{"formula": "perovskite KZnF3", "sg": "Pm-3m, No. 221", "lab value": "volume = 13.29 Å³/atom (diffraction)", "xc": "rev-vdW-DF2", "volume [Å³/atom]": 13.6}
{"formula": "InNbO4", "sg": "P2/c", "lab value": "volume = 11.96 Å³/atom (diffraction)", "xc": "AM05", "volume [Å³/atom]": 12.1}
{"formula": "defect chalcopyrite HgIn2Te4", "sg": "I-4, No. 82", "lab value": "volume = 33.81 Å³/atom (diffraction)", "xc": "r2SCAN", "volume [Å³/atom]": 36.2}
{"formula": "pyrite-type OsS2", "lab value": "volume = 14.79 Å³/atom (diffraction)", "xc": "AM05", "volume [Å³/atom]": 14.6}
{"formula": "Cu2 S4 Sn1 Tl2", "sg": "Ibam, No. 72", "lab value": "volume = 22.58 Å³/atom (175 K, diffraction)", "xc": "B3LYP", "volume [Å³/atom]": 25.4}
{"formula": "La5 Si3", "sg": "I4/mcm, No. 140", "lab value": "volume = 28.05 Å³/atom (diffraction)", "xc": "HSEsol", "volume [Å³/atom]": 27.2}
{"formula": "Bi2 Mo1 O6", "sg": "P2_1/c, No. 14", "lab value": "Bi2 Mo1 O6 (Pca21): volume = 13.59 Å³/atom (diffraction)", "xc": "revPBE", "remark": "it relaxed far from the starting structure", "volume [Å³/atom]": 19.4}
{"formula": "Cs", "sg": "Fm-3m", "lab value": "Cs (Im-3m): volume = 111.66 Å³/atom (78 K, diffraction)", "xc": "LDA", "volume [Å³/atom]": 96.4}
{"formula": "Fe1 K1 O2", "sg": "Pbca, No. 61", "lab value": "volume = 15.55 Å³/atom (diffraction)", "xc": "r2SCAN+rVV10", "volume [Å³/atom]": 15.2}
{"formula": "Heusler Rh2CuSn", "sg": "Fm-3m", "lab value": "volume = 14.51 Å³/atom (diffraction)", "xc": "PET-OMat (a learned potential that was trained on PBE), at its own relaxed structure and not DFT's", "volume [Å³/atom]": 15.0}
{"formula": "A15 V3Ga", "sg": "Pm-3n", "xc": "PBE+D3", "volume [Å³/atom]": 13.1}
{"formula": "n = 2 Ruddlesden–Popper Sr3Ti2O7", "lab value": "volume = 12.92 Å³/atom (diffraction)", "xc": "r2SCANh", "volume [Å³/atom]": 12.8}
{"formula": "B2 YMg", "sg": "Pm-3m", "lab value": "volume = 27.37 Å³/atom (diffraction)", "xc": "B3LYP", "volume [Å³/atom]": 28.0}
{"formula": "sulvanite Cu3NbS4", "sg": "P-43m", "lab value": "volume = 20.80 Å³/atom (294 K, diffraction)", "xc": "RPBE", "volume [Å³/atom]": 22.4}
{"formula": "EuF3", "sg": "Pnma", "lab value": "volume = 12.74 Å³/atom (diffraction)", "xc": "PET-OMATPES (a learned potential that was trained on r2SCAN), at its own relaxed structure and not DFT's", "volume [Å³/atom]": 12.7}
{"formula": "Mo2S3", "sg": "P21/m", "lab value": "volume = 16.48 Å³/atom (diffraction)", "xc": "r2SCAN", "volume [Å³/atom]": 16.8}